Calculated properties

Q: What does DFT (r2SCAN) give for trigonal SnLaKF6 in P3?
A: The bulk modulus is 50 GPa.

Q: What does DFT-PBEsol give for orthorhombic ordered Cd0.5Zn0.5Se in Pmc21?
A: The formation energy is -0.6 eV per atom.

When ZrAs (P63/mmc) is measured, the band gap is 0 eV (metallic, no gap).
Task: estimate the HSE03+SOC result for TiP-type ZrAs in P63/mmc (started as P63/mmc).
Answer: calculated band gap 0.0 eV

Experiment gives VSi2 (P6422) a band gap of 0 eV (a metal, no gap).
Q: What does HISS give for C40 vanadium disilicide?
A: The calculated band gap is 0.0 eV.

Task: estimate the DFT (LDA) result for monoclinic ordered AlSe0.25S0.75 in Cm.
Answer: hole mass (harmonic mean over directions) 0.488 m_e

Task: estimate the PET-MAD-S 1.6 (machine-learned potential) result for WMo8 in I4/mmm (+3.6% biaxial strain in the (100) plane, other dimensions held).
Answer: lowest optical phonon at the zone centre (negative if imaginary) 92.83 cm⁻¹

Q: What does AM05 give for orthorhombic SnPb2S3 in Immm (+1.5% isotropic strain within the (010) plane)?
A: The volume is 26 Å³ per atom.

Task: estimate the DFT (r2SCAN) result for tetragonal Cu4Ti3 in I4/mmm (+1% [001] uniaxial strain, lateral dimensions fixed).
Answer: mean distance to the nearest neighbour 2.580 Å, shortest distance from Cu to its first shell of neighbours 2.540 Å and longest distance from Cu to its first shell of neighbours 3.114 Å

Task: estimate the rev-vdW-DF2 result for trigonal PtAgKF6 in P312.
Answer: volume 18 Å³ per atom

Task: estimate the DFT-PBEsol result for trigonal ordered InP0.5Sb0.5 in P3m1.
Answer: bulk modulus 52 GPa

Q: What does BEEF-vdW give for Pb4SeS2Te in Pmmm?
A: The volume is 31 Å³ per atom.

Q: What does PET-MAD-S 1.6 (machine-learned potential) give for In4Al2PN5 in P3m1?
A: The bulk modulus is 133 GPa.